Simulation summary

- ZnS in P3m1, at 6 GPa: r²SCAN mean atomic volume 18 Å³ per atom [measured: ZnS (10-layer polytype, P63mc) at ambient pressure: volume 19.76 Å³/atom (diffraction)]
- Cu₈AgAu in P2/m: r²SCAN+SOC mean atomic volume 13 Å³ per atom
- CrCo2Ni9 in P4/mmm: r²SCAN (remark: doubtful) mean atomic volume 11 Å³ per atom
- YZn₂Al in P6₃/mmc: MS-PBEl mean atomic volume 19 Å³ per atom
- SbGa₃Se₄Te₂ in Cm, ε_[100] = +0.8%, uniaxial: PET-MAD-S 1.6 (machine-learned potential) mean atomic volume 30 Å³ per atom
- In₄Al₂N₃As₃ in P3m1: r²SCAN mean atomic volume 20 Å³ per atom
- Ba2Au4GaGe3 in P-4m2: r²SCAN mean atomic volume 23 Å³ per atom
- Ba₂SrCu₃As₃ in R32, R32 chemical order, 67% hetero-pairs: r²SCAN mean atomic volume 24 Å³ per atom
- Li₂ZnGeS₄ in Ama2: GGA-PBEsol mean atomic volume 20 Å³ per atom [measured: Li2ZnGeS4 (Pc): volume 19.84 Å³/atom (296 K, diffraction)]
- NdRh₆Ge₄ in P-6m2, at a pressure of 12 GPa: GGA-PBEsol mean atomic volume 15 Å³ per atom
- α-cristobalite GeO2 in P41212: r²SCAN (remark: doubtful: two programs disagree under PBEsol) mean atomic volume 15 Å³ per atom [measured: GeO2 (P42/mnm): volume 9.21 Å³/atom (diffraction)]
- Cd₂InSbO₆ in R3, ε_[0001] = +1.5%, uniaxial: GGA-PBEsol mean atomic volume 13 Å³ per atom
- fergusonite lutetium orthoniobate, ε_[010] = +1%, uniaxial: HSE12s+SOC mean atomic volume 12 Å³ per atom
- fluorite-type magnesium difluoride in Fm-3m: r²SCAN+D3(BJ) mean atomic volume 10 Å³ per atom [measured: MgF2 (P42/mnm): volume 10.73 Å³/atom (diffraction)]
- CoPd₅ in Cmmm, at a pressure of 7.5 GPa: MEAM (force field) mean atomic volume 14 Å³ per atom
- TiIrGe in P-6m2: r²SCAN mean atomic volume 15 Å³ per atom
- cadmium carbodiimide in R-3m, (0001) plane strained biaxially by -0.8%: r²SCAN mean atomic volume 13 Å³ per atom [measured: unstrained CdCN2 (R-3m): volume 13.10 Å³/atom (diffraction)]
- Cs₂InH₄F in P4/mmm: HSE mean atomic volume 23 Å³ per atom
- C₂H₈ClNOGe in P-1: HSE06+D3 mean atomic volume 11 Å³ per atom
- CoPdS₂ in P-6m2: GGA-PBEsol mean atomic volume 15 Å³ per atom
- TaZr₂Ru₄Ge₂Si₂ in Immm: HISS mean atomic volume 15 Å³ per atom
- Ca2Ir3As4 in P4mm: r²SCAN mean atomic volume 19 Å³ per atom
- Nb₃Sn₂ in P4/mbm: PET-OMat-S (machine-learned potential) mean atomic volume 20 Å³ per atom
- ScTa2Ga4 in I4/mmm: MACE-MPA-0 (machine-learned potential) mean atomic volume 17 Å³ per atom